{"formula": "PrCuAl3", "sg": "I4mm", "xc": "DFT (r2SCAN)", "highest mode slope [cm-1/GPa]": 6.0, "highest mode Gruneisen parameter": 1.59, "least Gruneisen parameter of modes from 50 cm-1": 1.44, "bulk modulus [GPa]": 89}
{"formula": "Ba₂YCu₄O₈ (Y-124)", "sg": "Cmmm", "xc": "DFT (r2SCAN)", "highest mode slope [cm-1/GPa]": 4.3, "highest mode Gruneisen parameter": 0.79, "least Gruneisen parameter of modes from 50 cm-1": 0.54, "bulk modulus [GPa]": 112, "experimental value": "bulk modulus 108.4 GPa (powder, synchrotron X-ray diffraction in helium at room temperature)"}
{"formula": "Zr₆Ni₁₆Ge₇", "sg": "Fm-3m", "xc": "DFT (r2SCAN)", "highest mode slope [cm-1/GPa]": 3.4, "highest mode Gruneisen parameter": 2.09, "least Gruneisen parameter of modes from 50 cm-1": 1.6, "bulk modulus [GPa]": 189}
{"formula": "Sr2CaMoO6", "sg": "P21/c", "xc": "DFT (r2SCAN)", "highest mode slope [cm-1/GPa]": 5.9, "highest mode Gruneisen parameter": 0.94, "least Gruneisen parameter of modes from 50 cm-1": 0.39, "bulk modulus [GPa]": 126}
{"formula": "C15 ZrZn₂", "sg": "Fd-3m", "xc": "DFT (r2SCAN)", "highest mode slope [cm-1/GPa]": 4.3, "highest mode Gruneisen parameter": 1.84, "least Gruneisen parameter of modes from 50 cm-1": 1.6, "bulk modulus [GPa]": 113}
{"formula": "KCo₂Se₂", "sg": "I4/mmm", "xc": "DFT (r2SCAN)", "highest mode slope [cm-1/GPa]": 4.6, "highest mode Gruneisen parameter": 0.78, "least Gruneisen parameter of modes from 50 cm-1": 0.71, "bulk modulus [GPa]": 40}
{"formula": "GdCu3Fe4O12", "sg": "Im-3", "xc": "r2SCAN+U", "highest mode slope [cm-1/GPa]": 4.3, "highest mode Gruneisen parameter": 1.48, "least Gruneisen parameter of modes from 50 cm-1": 0.2, "bulk modulus [GPa]": 211}
{"formula": "MnGa₂", "sg": "P4/mmm", "xc": "DFT (r2SCAN)", "highest mode slope [cm-1/GPa]": 6.7, "highest mode Gruneisen parameter": 1.83, "least Gruneisen parameter of modes from 50 cm-1": 1.3, "bulk modulus [GPa]": 81}
{"formula": "InSnF₃", "sg": "Cm", "xc": "r2SCAN+rVV10", "highest mode slope [cm-1/GPa]": -20.0, "highest mode Gruneisen parameter": -0.46, "least Gruneisen parameter of modes from 50 cm-1": -0.49, "bulk modulus [GPa]": 9.2}
{"formula": "Ba3Lu4O9", "sg": "R3", "xc": "DFT (r2SCAN)", "highest mode slope [cm-1/GPa]": 7.7, "highest mode Gruneisen parameter": 1.36, "least Gruneisen parameter of modes from 50 cm-1": 0.5, "bulk modulus [GPa]": 120}
{"formula": "wurtzite-stannite Cu₂CdSiS₄", "xc": "DFT (r2SCAN)", "highest mode slope [cm-1/GPa]": 7.2, "highest mode Gruneisen parameter": 1.11, "least Gruneisen parameter of modes from 50 cm-1": -1.6, "bulk modulus [GPa]": 80}
{"formula": "SrVHO₂", "sg": "P4/mmm", "xc": "DFT (r2SCAN)", "highest mode slope [cm-1/GPa]": 26.2, "highest mode Gruneisen parameter": 2.47, "least Gruneisen parameter of modes from 50 cm-1": -0.08, "bulk modulus [GPa]": 135}